Simulation summary

Cu2Mn3O8Zn [R-3m] was studied in r2SCAN+rVV10, where its calculated direct band gap equals 0.47 eV.
Cd2La [P6/mmm] was studied in r²SCAN, where its E_form equals -0.42 eV per atom.
NaGaTe2 [I4/mcm] (element: Na) was studied in PBEsol, harmonic, where its lowest Γ-point optical phonon frequency (PBEsol, negative if imaginary) equals 61 cm-1, its highest zone-centre vibrational frequency in PBEsol neglecting LO–TO splitting equals 225 cm-1, its PBEsol frequency of the softest cell-doubling mode (negative values denote imaginary modes) equals 30 cm-1, its PBEsol minimum phonon frequency ω_min (negative if imaginary, otherwise set to 0) equals 0 cm-1, its maximum lattice vibrational frequency at the PBEsol level equals 233 cm-1 and its centroid of the PBEsol phonon density of states equals 110 cm-1.
AlInSe4Si [I-4] was studied in r²SCAN, where its crystal density equals 4.00 g/cm^3, its energy above the lowest-energy combination of other phases equals 60 meV per atom and its E_coh equals 3.65 eV per atom.
Cl6InSnY [Pna21] was studied in r²SCAN, where its magnetic moment per atom equals 0.00 μB/atom.
Within PBE, H6K2Si [Fm-3m] is found to have a mean atomic volume of 13.5 Å3/atom.
Within r2SCAN+rVV10, AgRhSe2 [R3m] is found to have a crystal density of 7.47 g/cm^3, an energy above the lowest-energy combination of other phases of 60 meV per atom and an E_coh of 3.93 eV per atom.
Within PBE0, B2GeO6Sr [P21/c] is found to have a calculated direct band gap of 7.19 eV and a crystal density of 4.26 g/cm^3.
Within r2SCAN+rVV10, RhSbTe [P213] is found to have a crystal density of 8.83 g/cm^3 and an E_coh of 4.28 eV per atom. Experimentally, RhSbTe (pyrite type) has a density of 8.96 g/cm³ (298 K, X-ray density).
Within r²SCAN, Ga2Mg4SiY2 [Amm2] is found to have a mean atomic volume of 21.4 Å3/atom.
Within r2SCAN+U+rVV10, MnNbI6 [C2] is found to have a magnetic moment per atom of 0.75 μB/atom.
AlIr2Nb [P63/mmc] was studied in PBE, where its mean atomic volume equals 16.0 Å3/atom.
Within r2SCAN+rVV10, ClEuHO [P63mc] is found to have an E_form of -2.34 eV per atom.
BaMg [Cmcm] was studied in PBE, where its calculated band gap Eg equals 0.00 eV.
Within r²SCAN, Ca6MoO12Te [R-3] is found to have an E_form of -2.78 eV per atom.
Mg2Mn3NiO8 [P-1] was studied in r²SCAN, where its E_form equals -2.21 eV per atom.
Within HSE06 under pressure (with r2SCAN's cells and pressures), CdF10Hg4Pb2 [I4/mmm] is found to have a HSE06 volume deformation potential of the minimum direct band gap of 0.85 eV.
Within r2SCAN+U, BFe2O4 [Fd-3m] is found to have a maximum magnetic moment on an individual atom of 3.77 Bohr magnetons, a μ_0M_s of 1.74 T, an absolute DOS spin polarization at EF of 100 % and an E(lowest non-FM order) − E(FM) of 22 meV per magnetic atom.
FeKO2 [Ima2] was studied in r2SCAN+U, where its maximum magnetic moment on an individual atom equals 3.66 Bohr magnetons, its μ_0M_s equals 0.00 T and its E(lowest non-FM order) − E(FM) equals -331 meV per magnetic atom. Experimentally, FeKO2 (Pbca) has an ordered moment of 3.91 μB (for Fe, neutron powder diffraction).
cubic perovskite Cl3PbRb [Pm-3m] was studied in HSE06, where its E_form equals -1.56 eV per atom.
AsNiRu [P4/nmm] was studied in r²SCAN, where its E_form equals -0.14 eV per atom.
orthorhombic BiF3 was studied in r²SCAN, where its E_form equals -2.59 eV per atom. Experimentally, it has a formation enthalpy of -899.6 kJ/mol (solution calorimetry).
Br4Li2Ni [Cmmm] was studied in r²SCAN, where its mean atomic volume equals 22.5 Å3/atom.
Within r²SCAN, CsCuSe [Cmcm] is found to have a high-frequency dielectric constant ε∞ (r2SCAN) of 4.03.
Within r²SCAN, WRe2B6 [Cmcm] is found to have a magnetic moment per atom of 0.00 μB/atom.
NiAs-type MoN was studied in derived from LDA and from the RPA on formation and cohesion (on PBE's orbitals), where its RPA correction to the formation energy equals 0.43 eV per atom.
chalcopyrite CdP2Sn [I-42d] was studied in r2SCANh, where its magnetic moment per atom equals 0.00 μB/atom.
Within r²SCAN, Tm2CuO4 [Cmce] (remark: 4f levels left out) is found to have a calculated band gap Eg of 0.92 eV.
Within HSE06, O6Tl3V [Cm] is found to have a calculated direct band gap of 1.72 eV.
OsIrCu2Zn4 [Amm2] was studied in r²SCAN, where its E_form equals -0.04 eV per atom.
LaZn3P3 [P63/mmc] was studied in HSE06, where its calculated direct band gap equals 1.77 eV.
Within HSE06, Pd3S4Cl2 [C2/m] is found to have a calculated band gap Eg of 1.31 eV.